| formula | space group | system | theory | result | experimental value |
|---|---|---|---|---|---|
| N1 Ta1 | - | film, in (10-10) orientation,, about 8 Å thick, with tungsten in place of the outermost tantalum | GGA-PBE | E_vac − E_F 4.5 eV | - |
| In1 N3 Sc1 Y1 | I4mm | - | GGA-PBE | a 3.345 Å; c-axis lattice parameter 14.18 Å; crystal density 6.084 g/cm3; average nearest-neighbor distance ⟨d_NN⟩ 2.275 Å; shortest interatomic distance 2.227 Å | - |
| (1 1 0) La1 O1 S1 surface | Cmce | 10.7 Å thick | GGA-PBEsol | surface energy γ 1.0 J/m2 | - |
| TaSe2 | P63/mmc | sheet, 4 layers | PBE+D3(BJ) | E_vac − E_F 5.4 eV | TaSe2 (P63/mmc): work function = 5.5 eV (film, 4 layers, in-situ ultraviolet photoemission) |